{"formula": "orthorhombic Mg2O4Si", "sg": "Cmc21", "case": "Ni_Si defect, 1 in 6", "experimental value": "undoped Mg2O4Si (Pnma): optical gap 8.4 eV (optical absorption and reflectivity)", "xc": "HSEsol", "remark": "doubtful: the cell isn't fully relaxed", "theoretical largest energy gap near the Fermi level [eV]": 3.564, "theoretical energy gap between occupied and unoccupied states [eV]": 2.661}
{"formula": "bridgmanite (MgO3Si)", "case": "Pb_Mg defect, 1 in 8", "experimental value": "undoped MgO3Si (enstatite, Pbca): band gap 8.8 eV (300 K, normal-incidence specular reflectance)", "xc": "mTASK", "theoretical largest energy gap near the Fermi level [eV]": 5.908, "theoretical energy gap between occupied and unoccupied states [eV]": 5.908}
{"formula": "orthorhombic calcium zirconium fluoride CaZrF6", "sg": "Cmme", "case": "neutral Ca_Zr defect, 32-atom cell", "xc": "r2SCAN+D3(BJ)", "remark": "doubtful: the cell's symmetry or starting geometry may have kept it from a lower structure", "theoretical largest energy gap near the Fermi level [eV]": 6.580, "theoretical energy gap between occupied and unoccupied states [eV]": 0.000}
{"formula": "tetragonal MoO4Sr", "case": "Re_Sr defect, 1 in 4", "xc": "HSE06", "theoretical largest energy gap near the Fermi level [eV]": 1.558, "theoretical energy gap between occupied and unoccupied states [eV]": 1.345, "net μ_spin per cell [μ_B]": 1, "maximum spin magnetic moment on a single atom [μ_B]": 1.566}
{"formula": "monoclinic magnesium mercury telluride Mg2HgTe3", "sg": "Cc", "xc": "PBEsol+D3", "theoretical largest energy gap near the Fermi level [eV]": 1.102, "theoretical energy gap between occupied and unoccupied states [eV]": 1.102}
{"formula": "trigonal cesium iridium palladium oxide Cs2IrPdO6", "sg": "P-3m1", "case": "neutral H_i defect, 30-atom cell", "xc": "HSE06", "remark": "not the ground state; doubtful", "theoretical largest energy gap near the Fermi level [eV]": 1.201}
{"formula": "PbZrO3", "sg": "P21/c", "case": "neutral O interstitial, 40-atom cell", "xc": "HISS", "theoretical largest energy gap near the Fermi level [eV]": 3.236, "theoretical energy gap between occupied and unoccupied states [eV]": 3.236}
{"formula": "α-AgGaO2", "sg": "R-3m", "case": "Fe substituting for Ga, 1 in 13", "experimental value": "undoped AgGaO2 (3-layer polytype, R-3m): band gap 2.5 eV (powder, diffuse reflectance)", "xc": "OFR2", "theoretical largest energy gap near the Fermi level [eV]": 0.566, "theoretical energy gap between occupied and unoccupied states [eV]": 0.566}
{"formula": "Ru2Ge3", "sg": "P-4c2", "case": "Ag substituting for Ru (site 1 of 3), 1 in 16", "experimental value": "undoped Ru2Ge3 (tetragonal high-temperature phase, P-4c2): band gap 0.34 eV (high-temperature phase, gap derived from resistivity, resistivity vs temperature)", "xc": "HSE06", "theoretical largest energy gap near the Fermi level [eV]": 0.224, "theoretical energy gap between occupied and unoccupied states [eV]": 0.000}
{"formula": "Ga8N7P", "sg": "Cm", "xc": "vdW-DF2", "theoretical largest energy gap near the Fermi level [eV]": 0.787, "theoretical energy gap between occupied and unoccupied states [eV]": 0.787}
{"formula": "monoclinic Cd5S5TeZn", "sg": "Cm", "case": "neutral Va_S defect (site 3 of 5), 36-atom cell", "xc": "GW (G₀W₀@r2SCAN)", "theoretical largest energy gap near the Fermi level [eV]": 1.918, "theoretical energy gap between occupied and unoccupied states [eV]": 1.918}
{"formula": "tetragonal rubidium aluminum fluoride Rb3AlF6", "sg": "I4/m", "xc": "PBE0", "theoretical largest energy gap near the Fermi level [eV]": 9.353, "theoretical energy gap between occupied and unoccupied states [eV]": 9.353}